## Cd1 Co6 Ge6 in #191
DFT (PBE) results
ΔEf: -0.1 eV atom⁻¹

## Cl5 Cr2 in #15
DFT-LDA results
ΔEf: -1.1 eV atom⁻¹

## MnCo in Pm-3m, -1.5% biaxial strain in the (111) plane
DFT-LDA results
total magnetic moment per atom: 1.9 μ_B/atom

## Na in Im-3m
PET-OMat-S (machine-learned potential) results
volume per atom: 37 Å³ per atom
experimental value: volume = 37.71 Å³/atom (5 K, diffraction)

## Ag2 In3 in #12, external pressure of 2 GPa
DFT (PBEsol) results
remark: doubtful: the k-mesh, or the interpolation on it, may be too coarse
near-Fermi-level density of states (DOS, window half-width ≈ 0.2 eV): 0.357 states/eV per atom

## H1 O2 Sc1 in #205
DFT (PBEsol) results
VRH Poisson's ratio: 0.285
aggregate compressional wave velocity VP: 8.996 km s⁻¹
transverse acoustic velocity vT in polycrystalline form: 4.929 km s⁻¹
Debye temperature ΘD from the average sound velocity: 795.7 K

## Au1 Cd4 Pb4 Pd3 in #21
DFT (PBEsol) results
volume per atom: 22 Å³ per atom

## Pt1 S2 Se2 Zr1, 2D sheet
DFT (r2SCAN) results
E_vac − E_VBM: 5.9 eV